Simulation summary

Q: What does r²SCAN give for Sc incorporated on the Ta sublattice (Sc(Ta)) in cubic TiTaMoRu [F-43m] (sublattice concentration 1/8)?
A: The lattice constant a is 6.297 Å, the mean distance from the doped site to its 8 nearest neighbours is 2.765 Å and the change in volume per atom is 0.371 %.

Task: estimate the HSE06 result for the neutral In self-interstitial (Inᵢ) in monoclinic InGa₃Se₄Te₂ [Cm] (30-atom host supercell, chemical potentials taken from the elemental phases) (remark: doubtful: it includes the strain energy of another functional's geometry).
Answer: formation energy 1.91 eV

Task: estimate the GAM result for F incorporated on the C sublattice (F(C)) in rock-salt hafnium carbide [Fm-3m] (with 3.7% fluorine).
Answer: density of states within about 0.4 eV of the Fermi level 0.178 states/eV per atom

Task: estimate the r²SCAN result for hexagonal Ba₂Sr₃InGa₅ [P-6m2].
Answer: density of states within about 0.4 eV of the Fermi level 0.551 states/eV per atom

Task: estimate the SOGGA result for tetragonal TiMn₂Al [P4/mmm].
Answer: density of states within about 0.4 eV of the Fermi level 0.701 states/eV per atom, spin polarisation near the Fermi level -54.78 % and largest spin moment on one atom 1.710 μB

Task: estimate the HSE06 result for the (010) surface of VNiGe [P21/m] (12.1 Å film) (remark: doubtful: it includes the strain energy of another functional's geometry).
Answer: surface energy 2.25 J/m2

Q: What does HSEsol give for neutral Ge on the Cu site (Ge(Cu)) in tetragonal CaCoCuGe₂ [I-4m2] (25 atoms/cell) (remark: doubtful: the cells may be in different spin or electronic states, so their differences needn't come from the stated change)?
A: The density of states within about 0.4 eV of the Fermi level is 0.242 states/eV per atom, the spin polarisation near the Fermi level is -5.54 %, the net spin moment of the cell is 9.115 μB and the largest spin moment on one atom is 1.823 μB.

Q: What does PBEsol+D3 give for orthorhombic MgZn₂HgSTe₃ [Amm2]?
A: The formation energy is -0.39 eV/atom.

Q: What does BEEF-vdW give for monoclinic LuWO₄ [C2/c]?
A: The density of states within about 0.4 eV of the Fermi level is 0.486 states/eV per atom.

Q: What does LDA give for tetragonal TiNbAl₂ [I-4m2]?
A: The density of states within about 0.4 eV of the Fermi level is 0.671 states/eV per atom.

Q: What does PBEsol give for the (10-10) surface of trigonal Sc₃As₂S [P-3m1] (thickness t = 13.1 Å)?
A: The density of states within about 0.2 eV of the Fermi level is 0.633 states/eV per atom.

Task: estimate the r²SCAN result for As incorporated on the Si sublattice (As(Si)) in tetragonal CaPdAlSi₂ [I-4m2] (sublattice concentration 1/18).
Answer: density of states within about 0.4 eV of the Fermi level 0.205 states/eV per atom

Task: estimate the LDA result for the (010) surface of monoclinic Zr₂S₃ [C2/m] (thickness t = 21.4 Å) (remark: doubtful: it includes the strain energy of another functional's geometry).
Answer: surface energy 0.87 J/m2

Q: What does r2SCAN+rVV10 give for a neutral Se vacancy defect (Vac(Se)) (next to 1 Cd and 3 Zn) in orthorhombic CdZn₃Se₄ [Pmm2] (32-atom host supercell, chemical potentials taken from the elemental phases)?
A: The formation energy is 3.44 eV.

Task: estimate the PBEsol result for the (010) surface of monoclinic V₂Se₃ [P2₁/m] (thickness t = 11.4 Å).
Answer: work function 4.95 eV

Q: What does optB86b-vdW give for CrZn4Ir4 [Cm] (remark: doubtful: it includes the strain energy of another functional's geometry)?
A: The energy of mixing from CrIr8 and CrZn8 in the I4/mmm structure is -66.29 meV/atom.

Task: estimate the MACE-MPA-0 (machine-learned potential) result for Hf incorporated on the La sublattice (Hf(La)) (site 4 of 4) in monoclinic La₄Au₃Ag [Pm] (sublattice concentration 1/16).
Answer: substitution energy 1.32 eV

Task: estimate the HSE06 result for Si incorporated on the Ga sublattice (Si(Ga)) (next to 4 Sb) in orthorhombic Ga₃AlAsSb₃ [Pmm2] (sublattice concentration 1/12).
Answer: theoretical widest gap near the Fermi level 0.808 eV and theoretical gap between filled and empty levels 0.000 eV

Task: estimate the r²SCAN result for InNbO4 [P2/c].
Answer: volume 12.1 Å³/atom
Experiment gives it a volume of 11.96 Å³/atom (diffraction).

Task: estimate the vdW-DF2 result for a thin (100)-oriented layer of SrZnAsF (approx. thickness 8 Å, Sb instead of the outermost As).
Answer: electron affinity 3.10 eV

Task: estimate the r2SCAN+rVV10 result for rhombohedral V₂CAs₂ [R-3m] (remark: doubtful: it includes the strain energy of another functional's geometry).
Answer: formation energy -0.43 eV/atom

Task: estimate the PET-MAD-S 1.6 (machine-learned potential) result for tetragonal In₄GaAs₄N [I4/m].
Answer: elastic constant C44 41.32 GPa, highest zone-centre vibration of the computed cell 381.8 cm⁻¹, Poisson's ratio (Hill average) 0.249, longitudinal speed of sound in a polycrystal 4.292 km/s, transverse speed of sound in a polycrystal 2.482 km/s and elastic Debye temperature 301.2 K

Task: estimate the HISS result for neutral Ga on the Zn site (Ga(Zn)) in tetragonal LaZnGa₃ [I4mm] (25 atoms/cell).
Answer: density of states within about 0.4 eV of the Fermi level 0.206 states/eV per atom

Q: What does LDA give for a neutral Cd vacancy defect (Vac(Cd)) (site 1 of 5) in trigonal Cd₅ZnS₃Se₃ [P3m1] (36 atoms/cell) (remark: doubtful)?
A: The net spin moment of the cell is 0.006 μB and the largest spin moment on one atom is 0.001 μB.